* tetragonal TaO2 (tantalum oxide) (No. 88): HSE06 theoretical band-gap energy 1.12 eV [observed: TaO2 (P42/mnm): band gap 0.3 eV (film, spectroscopic ellipsometry)]
* tetragonal intermetallic Ru2ZnAl3(101) surface (No. 123), thickness t = 11.7 Å: PBEsol surface energy 2.50 J/m2
* TaTe4 (C2/c), Ni substituting for Ta, 1 in 6: OFR2 (remark: doubtful: it includes the strain energy of another functional's geometry) ΔE_sub 2.01 eV
* tetragonal intermetallic Pd3Au4Bi (No. 139), Pt-for-Pd substitution (next to 8 Au and 4 Pd), 1/15 substitution: HSE06 ΔE_sub 0.40 eV
* trigonal NbW2S3Se3 (No. 156), neutral vacant S site (site 3 of 3), 36-atom supercell, referenced to the pure elements: HSE06 (remark: doubtful: it includes the strain energy of another functional's geometry) E_f 3.63 eV
* MgAl2O4 spinel, Sr-for-Mg substitution, 1/8 substitution: LDA (remark: doubtful: it includes the strain energy of another functional's geometry) ΔE_sub 1.84 eV
* orthorhombic Ni2PO5 (No. 70): LDA DOS within ~0.4 eV of EF 0.313 states/eV per atom, highest spin magnetic moment among all atomic sites 1.149 μ_B
* monoclinic intermetallic Ti3Ta2Nb2Ru7 (No. 6), neutral vacant Ti site (site 3 of 3), 28 atoms/cell: TM DOS within ~0.4 eV of EF 0.656 states/eV per atom
* monoclinic Rb2ThPbS4 (rubidium thorium lead sulfide) (No. 10), neutral vacant S site (next to 2 Pb, 3 Rb and 1 Th), 32 atoms/cell: r2SCAN average outward displacement of the defect's nearest neighbors -0.037 angstrom, maximum host-atom displacement Δr_max 0.342 angstrom
* hexagonal NbC (niobium carbide) (No. 187): r2SCAN unit cell dimension a 3.058 angstrom, c-axis length 2.864 angstrom, calculated density 7.510 g cm⁻³, ⟨dNN⟩ 2.273 angstrom, mean bond length at the Nb site for 6-fold coordination 2.273 angstrom [observed: NbC (Fm-3m): density 7.788 g/cm³]
* monoclinic RuBi2O6 (ruthenium bismuth oxide) (No. 12): r2SCAN unit cell dimension a 15.90 angstrom, lattice parameter b 3.783 angstrom, c-axis length 8.047 angstrom
* monoclinic CaTiGe2O7 (No. 5), F-for-O substitution (site 2 of 4), 1/21 substitution: HSE06 net spin magnetic moment per cell 1 μ_B, highest spin magnetic moment among all atomic sites 0.740 μ_B